Computed values

With DFT-r2SCAN, we obtain for AlCu2Sr2 (R-3m) ((0001) plane strained biaxially by -1.2%) a volume of 29 Å³/atom. Calculations on Pt2CoSc3 (P4/mmm) with DFT-PBEsol yield a cell parameter a of 3.223 Å, a lattice constant c of 9.518 Å, a crystal density of 9.808 g/cm3, an average nearest-neighbor distance ⟨d_NN⟩ of 2.762 Å, a shortest Sc–neighbor distance in the first coordination shell of 2.726 Å and a first-shell Sc bond distance (max.) of 3.264 Å. With PET-OMat-S (machine-learned potential), we obtain for La2Rh4FeBi3 (P-4m2) (remark: not the ground state) a volume of 22 Å³/atom. With rVV10, we obtain for C6Al2Cl10N2S4 (P-1) a reciprocal of the direction-averaged inverse hole effective mass of 2.661 m₀. With DFT-r2SCAN, we obtain for AuV (P4/mmm) a lattice constant c of 4.123 Å and a crystal density of 12.94 g/cm3. With DFT-PBEsol, we obtain for Cr5V3 (Im-3m) an E_form of -0.1 eV atom⁻¹. With DFT-PBEsol, we obtain for perovskite-type Mn4C (+3.6% [001] uniaxial strain, lateral dimensions fixed) (remark: doubtful) a density of states within about 0.2 eV of the Fermi energy of 0.834 states/eV per atom, a highest spin moment of any atom of 3.266 μB, a magneto-crystalline anisotropy energy per atom (positive values indicate an easy axis) of -0.016 meV per atom, a K_u of -0.234 MJ/m³, an orbital contribution to the magnetic moment of the most magnetic element of 0.021 μB and a strain energy per atom of 19.80 meV per atom. With PBEsol+DMFT, we obtain for Ti5CoZn4 (P4/mmm) a max. long-lived d moment (PM state) of 0.449 μB, a maximum short-time (τ = 0) d-shell moment of 1.746 μB and a ratio of the quasiparticle effective mass to the band mass of 1.376. Calculations on Ba3Te2O9 (R-3m) with DFT-PBEsol yield a C33 of 153.5 GPa, a C44 of 47.29 GPa, a Voigt-Reuss-Hill Poisson ratio ν_VRH of 0.262, a longitudinal sound speed in the polycrystalline material of 5.104 km s⁻¹, a transverse elastic wave velocity in the polycrystal of 2.898 km s⁻¹ and a Debye temperature from elastic constants of 395.5 K. With MACE-MPA-0 (machine-learned potential), we obtain for VW3Si8 (Cmmm) a lowest zone-center optical phonon frequency (negative if imaginary) of 117.2 cm⁻¹. Calculations on Al3N2As (I-4m2) with DFT (LDA) yield a volume of 13 Å³/atom. With LAK, we obtain for BaCaSbBr (R-3m) an E_form of -1.7 eV atom⁻¹. With SevenNet-l3i5 (machine-learned potential), we obtain for Zn2FeMn (I4/mmm) (under 3 GPa) a polycrystalline shear modulus in the Voigt-Reuss-Hill approximation of 51.61 GPa, a modulus of elasticity (Hill average) of 140.1 GPa, a C11 of 193.5 GPa, a C12 of 138.0 GPa, a C13 of 148.7 GPa and a C33 of 219.3 GPa. Calculations on thorium nitride fluoride (ThNF) (R-3m) with DFT-HSE06 yield a compression modulus of 143 GPa. Calculations on TiS2 (Pa-3) with DFT (LDA) yield a density of states within about 0.4 eV of the Fermi energy of 0.690 states/eV per atom. With DFT-PBEsol, we obtain for SrKCO3F (P-6m2) ((0001) plane strained biaxially by -2%) a lowest zone-center optical phonon frequency (negative if imaginary) of 78.16 cm⁻¹, a direction-averaged optical dielectric constant of 2.402, a long-wavelength refractive index n_∞ averaged over polarisation directions of 1.550 and an extraordinary minus ordinary refractive index of -0.124. Experimentally, unstrained SrKCO3F (P-6m2) has a size of the birefringence of 0.1049 (at 1064 nm, refractive indices measured at five wavelengths).